First-principles data

DFT-r2SCAN run on WGeSi in Cm, no. 8, uniaxial strain ε = +0.8% along [001] finished: calculated bandgap energy = 0.00 eV
AM05 run on strontium hexaboride in Pm-3m, no. 221, uniaxial strain ε = -2.4% along [110] finished: average volume per atom = 10.3 Å³/atom
DFT-PBE run on Hf4Pt7Ge6 in Im-3m, on the lattice of Hf4Co7Ge6 finished: density of states N(E) averaged over approximately EF ± 0.4 eV = 0.643 states/eV per atom
DFT-r2SCAN run on hcp magnesium, external pressure of 0.5 GPa finished: density of states N(E) averaged over approximately EF ± 0.2 eV = 0.382 states/eV per atom, direction-averaged Drude plasma frequency = 7.392 eV, basal-plane Drude plasma energy ħω_p = 7.165 eV, Drude plasma frequency for light polarized along c = 7.827 eV, ρ0λ averaged over transport directions = 10.43 10⁻¹⁶ Ω m², ρ0λ within the basal plane = 10.91 10⁻¹⁶ Ω m²
DFT-r2SCAN run on CaCdSn6S8 in P-42m, on the lattice of CaCdZn6S8 finished: density of states N(E) averaged over approximately EF ± 0.4 eV = 0.437 states/eV per atom
Tersoff (force field) run on Ge9Si in R3m, no. 160 finished: elastic constant C44 = 53.13 GPa
r²SCAN+rVV10 run on cupric oxide in Cmce, no. 64, biaxially strained by -2.4% in the (001) plane finished: lattice parameter a = 3.813 Å, cell parameter along the b axis = 5.072 Å, c-axis lattice parameter = 7.993 Å, mass per unit volume = 6.836 g/cm³, avg. NN distance rNN = 1.916 Å, shortest O nearest-neighbour distance = 1.916 Å [observed: unstrained CuO (C2/c): density 6.4 g/cm³ (293 to 298 K)]
PBE+D3(BJ) run on Ga5Sb4As in R3m, no. 160 finished: E_form = -0.14 eV/atom
r²SCAN+D4 run on alpha-lithium aluminate, biaxially strained by +2% in the (0001) plane finished: calculated minimum direct band gap = 7.127 eV
DFT-PBEsol run on Pd3Ag in Cmmm, no. 65 finished: density of states N(E) averaged over approximately EF ± 0.2 eV = 1.097 states/eV per atom, mean magnitude of the group velocity on the Fermi surface = 3.387 10⁵ m/s
DFT-PBE run on CoNiTe2 in P-3m1, at 5 GPa finished: relative volume change = -4.123 %
PBE0@PBE run on WMoS4 in P-6m2, no. 187, biaxially strained by -3% in the (0001) plane finished: calculated bandgap energy = 2.03 eV [observed: unstrained WMoS4 (alloy, P63/mmc): band gap 1.4 eV (photoluminescence at ambient conditions)]
DFT (LDA) run on MgZn3O4 in P3m1, no. 156, uniaxial strain ε = -0.8% along [1-100] finished: ⟨ε⊥⟩ = 0.297 %
PET-OMat-S+D3(BJ) (machine-learned potential) run on α-bismuth selenide, (0001) plane strained biaxially by +3%, remaining dimensions unchanged finished: strain energy Es = 15.65 meV atom⁻¹, mean biaxial stress (tension positive) = 2.720 GPa
PBE0@PBE run on InGaS3 in C2/m, no. 12, biaxially strained by +2% in the (100) plane finished: calculated minimum direct band gap = 2.134 eV [observed: unstrained InGaS3 (P61): band gap 2.73 eV (imaging spectroscopic ellipsometry)]
DFT-PBEsol run on BaPbZr2O6 in I4mm, no. 107 finished: mass per unit volume = 7.101 g/cm³, avg. NN distance rNN = 2.180 Å, lattice parameter a = 5.883 Å, c-axis lattice parameter = 8.418 Å, Zr-site bond length averaged over the 5 nearest neighbours = 2.075 Å
DFT (LDA) run on PbSi5 in P3m1, no. 156 finished: average volume per atom = 22.5 Å³/atom
MACE-MPA-0 (machine-learned potential) run on CsNdO2 in I41/amd, no. 141 finished: average volume per atom = 20.9 Å³/atom [observed: CsNdO2 (P63/mmc): volume 20.03 Å³/atom (diffraction)]
GFN1-xTB (tight binding) run on GeSi7C8 in R3m, no. 160 finished: average volume per atom = 11.4 Å³/atom
DFT-PBE run on Li3Fe3NbO8 in R-3m, no. 166, uniaxial strain ε = -0.75% along [0001] finished: ⟨ε⊥⟩ = 0.096 %
DFT-PBEsol run on Ga2CS in R3m, no. 160 (remark: without LO-TO splitting) finished: highest phonon wavenumber at q = 0 (without LO–TO splitting) = 621 cm^-1
DFT (LDA) run on TaWMo2Se8 in P-6m2, no. 187, biaxially strained by -0.8% in the (0001) plane finished: calculated bandgap energy = 0.00 eV
DFT (LDA) run on AgAu2 in Immm, no. 71, biaxially strained by -4.5% in the (001) plane finished: calculated bandgap energy = 0.00 eV
PET-OMat-S (machine-learned potential) run on In6PNAs4 in Pmm2, no. 25 finished: average volume per atom = 26.4 Å³/atom
DFT-PBE run on Mn3Zn9B5 in P-62m, no. 189 finished: lattice parameter a = 8.233 Å, c-axis lattice parameter = 3.335 Å
DFT-HSE06 run on PbFCl in P63/mmc, no. 194, uniaxial strain ε = +0.5% along [0001] finished: calculated minimum direct band gap = 4.628 eV [observed: unstrained PbFCl (P4/nmm): band gap 5.2 eV (single crystal, reflection spectroscopy)]
MS2 run on HfVS4, 2D sheet finished: workfunction = 6.09 eV
SevenNet-0 (machine-learned potential) run on La3Ge2N3O4 in I-4m2, no. 119 (remark: without LO-TO splitting) finished: highest phonon wavenumber at q = 0 (without LO–TO splitting) = 778 cm^-1
DFT-PBE run on Zn2SeTe in P3m1, no. 156 finished: electron band mass = 0.08 m_e
LDA (VWN) run on TiW in Pm-3m (remark: doubtful: it includes the strain energy of another functional's geometry) finished: E − E(P4/mmm) = -87.70 meV atom⁻¹
HSE06@PBE run on potassium bifluoride in I4/mcm, no. 140, biaxially strained by -1.2% in the (110) plane finished: calculated minimum direct band gap = 9.865 eV
DFT-PBEsol run on TlAlPAs in P3m1, no. 156 finished: average volume per atom = 24.8 Å³/atom